First-principles data

| compound | symmetry | measured | method | cell volume per atom [Å^3/atom] |
|---|---|---|---|---|
| LiGaSi2O6 | C2/c | volume = 10.12 Å³/atom (303 K, diffraction) | hybrid DFT (HSE06) | 10.2 |
| RbCd(CO3)F | P-6 | RbCd(CO3)F (P-6c2): volume = 15.23 Å³/atom (293 K, diffraction) | DFT (r2SCAN) | 15.3 |
| Li5Cu2Ge2 | P-3m1 | - | DFT-PBE | 13.9 |
| Ba2MoO5 | P21/c | - | DFT (r2SCAN) | 19.7 |
| NaCu4P2 | R-3m | - | DFT (r2SCAN) | 15.0 |
| Li2Ba3CuAs3 | P-6m2 | - | DFT-PBE | 26.6 |
| Ti5Ru7Sb3 | R3m | - | DFT (r2SCAN) | 15.8 |
| Ti2TaN3 | P-3m1 | - | DFT (r2SCAN) | 9.9 |